DFT results

| compound | symmetry | system | expt. | method | remark | result |
|---|---|---|---|---|---|---|
| Co2NiSi6 | I4/mmm | (100) surface, 7.6 Å film | - | GGA-PBE | - | work function 4.98 eV |
| orthorhombic AsMn | Pnma, orthorhombic | - | AsMn (P63/mmc): band gap 0 eV (a metal, no gap) | GGA-PBE | - | calculated band gap 0.00 eV |
| CuPt-type In0.5Ga0.5As | - | (11-20) facet, 8.3 Å thin film | - | PBE+D3(BJ) | - | ionization energy 4.93 eV |
| Au3Bi | Pmmn | (100) surface, 9.3 Å film | - | MS2 | - | density of states within about 0.2 eV of the Fermi level 0.374 states/eV per atom |
| Hf2S3Se3Zr | - | neutral antisite Zr on the Hf sublattice (next to 2 S and 4 Se) in a sheet, 27 atoms per supercell | - | GGA-PBE | - | ionization energy 5.81 eV |
| Fe3Pt3Sb2As | P-6 | - | - | GGA-PBEsol | - | calculated band gap 0.00 eV |
| Cd4HgSSe4 | R3m | (11-20) surface, 4.3 Å film | - | GGA-PBEsol | - | electron affinity 3.93 eV |
| tetragonal Ge2Si | I-4m2, tetragonal | (100) facet, d_slab = 8.0 Å, hydrogen termination | - | vdW-DF2 | - | calculated smallest direct gap 1.242 eV |
| GeO3Zn ilmenite | - | Ga dopant on a Ge site, x_Ga = 12.5% | - | PBE+D3(BJ) | - | net spin moment of the cell 1 μB; largest spin moment on one atom 0.093 μB |
| TiIrSi2 | P21/m | (001) surface, 6.0 Å film | - | r²SCAN | - | mean distance to the nearest neighbour 2.392 Å; distance between the film's outermost nuclei 5.282 Å; shortest distance between two atoms 2.348 Å |
| rhombohedral AlILiP | R3m, rhombohedral | Zn dopant on a Li site, x_Zn = 25% | - | PBE+D4 | - | density of states within about 0.4 eV of the Fermi level 0.248 states/eV per atom |
| rhombohedral ordered Ga0.5Al0.5Sb | R3m, rhombohedral | (11-20) facet, 8.8 Å thin film | - | PBE+D3(BJ) | - | calculated smallest direct gap 1.013 eV |
| Si2CGe | R3m | (11-20) surface, 5.2 Å film | - | r²SCAN | - | work function 4.97 eV |
| AuBr | P42/ncm | sheet, 1 layer | - | PET-OMAD-S (machine-learned potential) | doubtful: it includes the strain energy of another functional's geometry | formation energy -0.13 eV per atom |
| monoclinic S3Sb2 | C2/m, monoclinic | - | S3Sb2 (Pnma): volume 24.41 Å³/atom (diffraction) | PET-OMat-S+D3(BJ) (machine-learned potential) | - | volume 23.9 Å³ per atom |
| Ga3TeSe2 | Cm | sheet, 2 layers | - | PBE+D3(BJ) | - | ionization energy 5.20 eV |